Calculated properties

crystal & space group & case & theory & remark & result & experiment \\
\hline
YIn3Al2N6 & Cm & - & DFT-PBE & - & electron band mass 0.16 m0 & - \\
MoNbN$_{2}$ & #156 & - & MACE-MPA-0 (machine-learned potential) & - & lowest zone-centre optic mode frequency (negative when imaginary) 89.56 1/cm & - \\
YScTa$_{2}$O$_{8}$ & #3 & -0.8% (001) biaxial strain & HSEsol & - & calculated minimum direct energy gap 5.790 eV & - \\
purple plague (AuAl$_{2}$) & #225 & - & SevenNet-0 (machine-learned potential) & - & cell volume per atom 18.6 A^3/atom & volume = 18.00 Å³/atom (diffraction) \\
PbZrNAs & #156 & 2 GPa & rev-vdW-DF2 & - & cell volume per atom 21.7 A^3/atom & - \\
rhombohedral LaGaO$_{3}$ & #167 & in the unit cell of LaTiO$_{3}$ & DFT-PBEsol & - & calculated energy band gap 3.43 eV & unstrained LaGaO3 (orthorhombic perovskite, Pnma): band gap = 4.4 eV \\
ordered Ni$_{3}$Ge$_{0.5}$Si$_{0.5}$ & #123 & -3.6% (001) biaxial strain & PBE+SOC & doubtful & DOS within ~0.2 eV of E$_{F}$ 0.407 states/eV per atom & - \\
rocksalt AgF & - & - & PBE+rVV10L & doubtful & DOS within ~0.2 eV of E$_{F}$ 0.183 states/eV per atom & - \\
MnSe & Cmc21 & +2% uniaxial strain along [010] & DFT-PBE & - & max. atomic spin moment m$_{s}$ 4.473 μ_B & - \\
Sc6BSnSi & P-6 & - & BLYP & - & cell volume per atom 20.8 A^3/atom & - \\
Y$_{2}$MnFeO$_{6}$ & #225 & - & DFT-PBE & - & E$_{form}$ -2.32 eV per atom & - \\
Pb$_{2}$TeSeO$_{6}$ & #6 & -1% axial strain in the [010] direction & SevenNet-l3i5 (machine-learned potential) & - & strain-induced change in total energy 0.242 meV per atom; uniaxial stress σ (positive in tension) -0.444 GPa & - \\
AlN & - & - & SevenNet-l3i5 (machine-learned potential) & - & elastic modulus C$_{44}$ 109.9 GPa; Hill-averaged Poisson ratio 0.257; estimated Vickers hardness (empirical correlation) 17.34 GPa; longitudinal sound velocity v$_{l}$ (polycrystalline) 10.47 km s⁻¹; v$_{t}$ (polycrystal) 5.988 km s⁻¹; Debye temperature from elastic wave velocities 901.0 K & C44 = 118 GPa, Poisson's ratio = 0.234 (ceramic, sample density 3.254 g/cm3), Knoop hardness = 11.77 GPa (ceramic, 100 g load), longitudinal speed of sound = 10400 m/s, or 10.4 km/s (single crystal, thickness extensional mode), transverse speed of sound = 6.27 km/s (ceramic, hot pressed, 1% porosity), Debye temperature = 1150 K (298 K) \\
TiMoSe$_{2}$Te$_{2}$ & #6 & 0.5 GPa & PBE+D3(BJ) & - & cell volume per atom 22.2 A^3/atom & - \\
As$_{2}$SeTe$_{2}$ & - & sheet, in the unit cell of Sb$_{2}$SeTe$_{2}$ & HSEsol & - & ionisation energy 5.69 eV & - \\
CaZn2S2Se & P3m1 & - & PET-OMat-S+D3(BJ) (machine-learned potential) & doubtful: the cell is unstable against strain in DFT & elastic modulus C$_{11}$ 59.92 GPa; elastic modulus C$_{12}$ 58.56 GPa; elastic modulus C$_{13}$ 36.76 GPa; elastic modulus C$_{33}$ 109.5 GPa; elastic modulus C$_{44}$ -95.91 GPa & - \\
RbLaZr$_{2}$O$_{6}$ & #123 & - & DFT-PBE & - & electron band mass 0.60 m0 & - \\
SnMgSTe & #160 & -1.5% biaxial strain parallel to (0001), zero out-of-plane strain & HSE06@PBE & - & calculated energy band gap 0.37 eV & - \\
Mg$_{2}$AuAg & #225 & +3% biaxial strain parallel to (111), zero out-of-plane strain & DFT (LDA) & doubtful & strain-induced change in total energy 18.25 meV per atom & - \\
Sr$_{3}$CuFe$_{2}$O$_{6}$ & #123 & - & DFT-PBEsol & - & a-axis lattice constant 3.855 Å; c 10.36 Å; crystal density 5.761 g/cc; nearest-neighbor distance averaged over all atoms 2.085 Å; minimum first-shell coordination distance d$_{min}$ of O 1.927 Å; longest O–neighbour distance in the first coordination sphere 1.928 Å & - \\
SnAs$_{2}$Se$_{4}$ & - & sheet & DFT-HSE06 & doubtful: the step to a band edge, which was taken from another method's bands, may not hold here & ionisation energy 5.48 eV & - \\
β-SrBr$_{2}$ & - & - & DFT-PBEsol & - & lowest zone-centre optic mode frequency (negative when imaginary) 107.3 1/cm; mean clamped-ion dielectric constant 3.430; mean long-wavelength refractive index 1.852; optical birefringence (extraordinary minus ordinary) 0.000 & - \\
ordered Sn$_{0.25}$Ge$_{0.75}$O$_{2}$ & #47 & +3% (001) biaxial strain & DFT-PBE & - & longest Ge–neighbour distance in the first coordination sphere 2.061 Å; out-of-plane strain ε$_{⊥}$ for the (001) orientation -0.716 % & - \\
BaSr2Ti3O9 & P-3m1 & +2.25% biaxial strain in the (0001) plane, other dimensions held & DFT-PBEsol & doubtful: the result may have an error that comes from the set-up or the analysis & electron band mass 0.57 m0 & - \\
Nb$_{5}$As$_{6}$ & #193 & - & DFT-PBEsol & - & cell volume per atom 18.2 A^3/atom & - \\
alpha-PbF$_{2}$ & #62 & - & DFT-PBEsol & without LO-TO splitting & highest optical phonon frequency at Γ 350 1/cm & PbF2 (Fm-3m): highest zone-centre phonon = 257 cm⁻¹ (300 K, Raman scattering) \\
ordered In$_{0.25}$Ga$_{0.25}$Al$_{0.5}$N & P1 & - & PBEsol+D3(BJ) & doubtful: it includes the strain energy of another functional's geometry & energy relative to the ordered I-4 structure 4.545 meV per atom & - \\
cinnabar-type CdTe & - & - & DFT-r2SCAN & - & bulk modulus B 45 GPa & CdTe (cubic, F-43m): bulk modulus = 42.4 GPa (298 K) \\
ordered Sn$_{0.25}$Si$_{0.75}$O$_{2}$ & #65 & - & B3LYP & - & calculated minimum direct energy gap 5.699 eV & - \\
SnSi$_{2}$O$_{6}$ & #21 & - & GLLB-SC & - & calculated energy band gap 6.17 eV & - \\
NaAlNBr & #160 & 1 GPa & DFT-PBEsol & - & a-axis lattice constant 3.813 Å; c 21.02 Å; crystal density 2.708 g/cc; nearest-neighbor distance averaged over all atoms 2.094 Å; minimum first-shell coordination distance d$_{min}$ of N 1.691 Å; longest N–neighbour distance in the first coordination sphere 1.691 Å & - \\
Sn4ZnS5 & I4/mmm & - & r2SCAN+rVV10 & doubtful: the gap is so narrow that the bands may be crossed or inverted & calculated minimum direct energy gap 0.707 eV & - \\